{"formula": "monoclinic TaW₂MoP₄", "sg": "C2", "xc": "PBEsol", "elastic Debye temperature [K]": 485.9}
{"formula": "tetragonal WRu₂Ni", "sg": "P4/mmm", "case": "uniaxial [001] strain of +2%, laterally clamped", "xc": "PBEsol", "density of states within about 0.2 eV of the Fermi level [states/eV per atom]": 0.636, "mean Fermi velocity [10⁵ m/s]": 4.309, "energy relative to the unstrained cell [meV/atom]": 7.216, "uniaxial stress, positive in tension [GPa]": 8.655}
{"formula": "tetragonal Cd₄SSe₂Te", "sg": "P4̄m2", "case": "under 2 GPa pressure", "xc": "PBEsol", "computed band gap [eV]": 0.51}
{"formula": "rhombohedral Li₃NbSe₃Te", "sg": "R3m", "xc": "PBEsol", "shear modulus (Hill average) [GPa]": 4.70, "Young's modulus (Hill average) [GPa]": 12.09, "elastic constant C11 [GPa]": 16.63, "elastic constant C12 [GPa]": 5.12, "elastic constant C13 [GPa]": 7.55}
{"formula": "orthorhombic KCuO", "sg": "Cmcm", "xc": "HSE06", "computed band gap [eV]": 2.61}
{"formula": "tetragonal Ba₂ZrPbO₆", "sg": "I4/m", "xc": "r2SCAN+rVV10", "remark": "doubtful: the cell is unstable against strain in DFT", "shear modulus (Hill average) [GPa]": 62.26, "Young's modulus (Hill average) [GPa]": 163.6, "Poisson's ratio (Hill average)": 0.314, "longitudinal speed of sound in a polycrystal [km/s]": 5.581, "transverse speed of sound in a polycrystal [km/s]": 2.906, "elastic Debye temperature [K]": 392.0}
{"formula": "trigonal K₂CuIrH₆", "sg": "P3̄m1", "case": "(0001) biaxial strain, ε = -0.5%", "xc": "PBEsol", "energy relative to the unstrained cell [meV/atom]": 0.204, "mean in-plane stress, positive in tension [GPa]": -0.282}
{"formula": "HfS2", "sg": "Pbca", "xc": "optB88-vdW", "computed band gap [eV]": 1.27, "observed": "HfS2 (P-3m1): band gap = 2.06 eV (an indirect gap, at 20 K, by optical transmittance and thermoreflectance, on a single crystal)"}